First-principles data

| compound | symmetry | lab value | method | calculated VBM–CBM gap [eV] |
|---|---|---|---|---|
| Al2Si2O7 | C2/m | - | DD-r2SCANH | 9.43 |
| NbY$_{2}$O$_{5}$ | P$\bar{1}$ | - | r2SCAN | 1.07 |
| AlCdMgLiTe$_{4}$ | I$\bar{4}$ | - | HSE06 | 2.81 |
| Pb$_{2}$CsBSe$_{4}$ | R3 | - | HSE06 | 1.25 |
| FeMn$_{2}$O$_{3}$ | Ibam | - | HSE06 | 2.12 |
| TcTi$_{2}$O$_{6}$ | P$\bar{3}$1m | - | HSE06 | 2.60 |
| Mg3Mn2Ge2Te7 | P3m1 | - | HSE06 | 1.71 |
| (ClF6)(BF4) | P4/n | - | r2SCAN | 0.80 |
| 1T-TiS$_{2}$ | P$\bar{3}$m1 | optical gap = 0.7 eV (C6, 298 K, Ti1+xS2, x near 0) | rev-vdW-DF2 | 0.00 |
| NbO2F | Cc | NbO2F (alloy, Pm-3m): band gap = 3.1 eV (diffuse reflectance) | r2SCAN | 2.78 |
| TiMnTe$_{2}$ | P$\bar{3}$m1 | - | r2SCAN | 0.00 |
| Mn$_{4}$KAs$_{3}$ | P4/mmm | - | r2SCAN+rVV10 | 0.60 |
| WYN$_{3}$ | R3c | - | HSE06 | 2.51 |
| OsLaO$_{4}$ | Cmc2$_{1}$ | - | HSE06 | 2.15 |
| CoAl2Si | Cmc21 | - | r2SCAN | 0.00 |
| In3Te4Br | C2 | - | HSE06 | 1.58 |